Calculated properties

## BaSr2Bi2 (P-3m1)
DFT-r2SCAN results
cohesive energy (E_coh): 3.18 eV atom⁻¹

## orthorhombic CaCd2F6 (Immm)
DFT-r2SCAN results
mass density: 5.31 g cm⁻³
decomposition energy (negative if stable): 2 meV atom⁻¹
cohesive energy (E_coh): 4.13 eV atom⁻¹

## tetragonal HgFe(SCN)4 (I-4)
DFT-r2SCAN results
largest site-resolved magnetic moment: 3.22 Bohr magnetons
magnetisation μ0M: 0.00 T

## orthorhombic TlS (Cmce)
r2SCAN+rVV10 results
volume: 26.0 Å^3/atom
experiment: TlS (I4/mcm): volume 25.76 Å³/atom (diffraction)

## orthorhombic Y3Pt4Al7 (Immm)
DFT-PBE results
total magnetic moment per atom: 0.00 μB per atom

## SrCaMn2P4 (Amm2)
DFT-r2SCAN results
largest site-resolved magnetic moment: 3.64 Bohr magnetons
magnetisation μ0M: 0.00 T
min(E_non-FM) − EFM: -540 meV per magnetic atom

## tetragonal K2PtH4 (I4/mmm)
a fit to the RPA's screening (on r2SCAN's bands) results
screening wave vector: 1.20 Å⁻¹

## orthorhombic Ba2CdO3 (Pnma)
DFT-r2SCAN results
E_f: -2.29 eV atom⁻¹